compound, space group, case, theory, remark, result, lab value
Bi4UY3, "Pm-3m, cubic", -, GGA-PBEsol, -, mixing enthalpy with respect to Fm-3m UBi and Fm-3m YBi 10.44 meV per atom; polycrystalline Poisson's ratio ν (Hill average) 0.292; longitudinal wave velocity of the polycrystalline aggregate 3.305 km/s; transverse sound velocity vt of the polycrystalline aggregate 1.792 km/s; ΘD (elastic) 190.8 K, -
AuGa3Sc4, "P4/mmm, tetragonal", "neutral Au-on-Ga antisite defect (AuGa) (site 1 of 2), 32-atom cell", r²SCAN+rVV10, -, density of states within about 0.4 eV of the Fermi energy 0.593 states/eV per atom, -
GeLa2MoO8, "I-4, tetragonal", "neutral O vacancy (VO) (next to 1 Mo), 24-atom cell", r2SCAN meta-GGA, -, mean outward relaxation of the nearest neighbours around the defect -0.092 Å; maximum change in position of a host atom 0.414 Å, -
Po(311), "Pm-3m, cubic", 7.0 Å film, optPBE-vdW, -, electron work function 4.83 eV, -
Al2In2PAsSb2, Amm2, -, DFT-LDA, doubtful: it includes the strain energy of another functional's geometry, enthalpy of formation -0.19 eV atom⁻¹, -
Mg2MnS6Sc2(110), "C2/m, monoclinic", 15.7 Å film, optPBE-vdW, -, E_vac − E_VBM 5.18 eV, -
4Hb-S2Ta, "P63/mmc, hexagonal", "substitutional Br impurity at the S site (BrS) (site 1 of 2), 1 in 24", HSE06+D3(BJ), -, energy of substitution 0.39 eV, -
åkermanite (Ca2MgO7Si2), -, "substitutional Au impurity at the Mg site (AuMg), 1 in 4", DD-PBE0, doubtful, calculated largest gap near EF 3.862 eV, "undoped Ca2MgO7Si2 (P-421m): optical gap 7.0 eV (roughly, between 10 K and room temperature, from the excitation spectra of Eu²⁺)"
TaNb2Si6, C222, "(001) surface, 19.7 Å film", MS-B86bl, -, density of states within about 0.2 eV of the Fermi energy 0.519 states/eV per atom, -
BaIn3Zn, "I4mm, tetragonal", "substitutional Mg impurity at the Zn site (MgZn), 1 in 5", r²SCAN+D3(BJ), -, density of states within about 0.4 eV of the Fermi energy 0.344 states/eV per atom, -
InMgNiRh, "F-43m, cubic", -, GGA-PBEsol, -, compression modulus 138 GPa, -
Ca3HfN6Zr2(100), "C2/m, monoclinic", 14.1 Å film, GGA-PBEsol, -, surface energy per unit area 1.06 J m-2, -
N5Ta3V2, "P-6m2, hexagonal", "substitutional C impurity at the N site (C_N) (site 1 of 3), 1 in 20", WC, doubtful: it includes the strain energy of another functional's geometry, energy of substitution 2.32 eV, -
Nb5Ru(110), "P4/mmm, tetragonal", 6.8 Å film, r²SCAN+D3(BJ), -, surface energy per unit area 2.92 J m-2, -
HfAgZn, I4mm, "neutral Hf vacancy, 27-atom cell, from the pure elements", GGA-PBEsol, -, formation energy E_f 1.81 eV, -
Mo6Ta2W, "C2/m, monoclinic", -, PET-OMAD-S (machine-learned potential), without LO-TO splitting, highest-frequency Γ mode without LO–TO splitting 250 cm^-1, -